DFT results

crystal  space group  theory  remark  K_0 [GPa]  measured
In3P2Sb  P3m1  PET-OMAD-S (machine-learned potential)  -  54  -
CuAu-type GaCuSe₂  -  r2SCAN+rVV10  -  74  GaCuSe2 (chalcopyrite, I-42d): bulk modulus 71 GPa
SnGe₂CSi₈  Cm, monoclinic  PET-OMat-S (machine-learned potential)  -  82  -
S  C2, monoclinic  vdW-DF-cx  doubtful: it relaxed to a cell whose proportions differ from the given one's by over 8%  26  S (Fddd): bulk modulus 7.8 GPa (298 K)
ordered InSe₀.₅S₀.₅  P3̄m1, trigonal  PBE+D3(BJ)  -  28  -
Ti₂N₂O  Cmc2₁, orthorhombic  DFT-PBE  -  101  -
Al₆Sb₄AsP  C222, orthorhombic  MACE-MPA-0+D3(BJ) (machine-learned potential)  -  69  -
ordered AgBr₀.₅Cl₀.₅  P4/mmm, tetragonal  GFN1-xTB (tight binding)  -  56  -
Al₃Ga₂P₂As₃  Cm, monoclinic  DFT-PBEsol  -  77  -
W₄Nb  I4/mmm, tetragonal  PET-OMAD-S (machine-learned potential)  -  261  -
RuSeTe  Pmn2₁, orthorhombic  PET-OMAD-S (machine-learned potential)  -  120  -
Zn₂SiO₄  Pbam, orthorhombic  rigid-ion Morse (force field)  -  201  -
Zn₅S₂SeTe₂  Imm2, orthorhombic  PET-OMat-S+D3(BJ) (machine-learned potential)  -  60  -
luzonite-type In₀.₂₅Ga₀.₇₅P  -  PET-MAD-S 1.6+D3(BJ) (machine-learned potential)  -  78  -
Mo₂Nb₂TiN₅  P3m1, trigonal  PET-OMat-S (machine-learned potential)  -  312  -
ordered GaAs₀.₂Sb₀.₈  Imm2, orthorhombic  MACE-MPA-0 (machine-learned potential)  -  49  -
Ge2TeSe  Pm  PET-OMAD-S (machine-learned potential)  -  42  Ge2TeSe (alloy, R3m): bulk modulus 43 GPa (synchrotron powder XRD in a diamond anvil cell)
Na2TaNbO6  R3  SevenNet-0 (machine-learned potential)  -  111  -
TaCu₃S₂Te₂  Cmm2, orthorhombic  PET-OMat-S (machine-learned potential)  -  34  -
2H-GaP  -  MACE-MPA-0 (machine-learned potential)  -  81  GaP (zincblende, F-43m): bulk modulus 88.7 GPa
Ti₂ZrHfS₈  P2, monoclinic  DFT-PBE  -  57  -
MgAg2La  Fm-3m  DFT-PBEsol  -  64  -
Pb₂SnLa  P4/mmm, tetragonal  PBE+D3(BJ)  -  56  -
Cd2ZnCl6  C2/m  PET-OMat-S+D3(BJ) (machine-learned potential)  -  21  -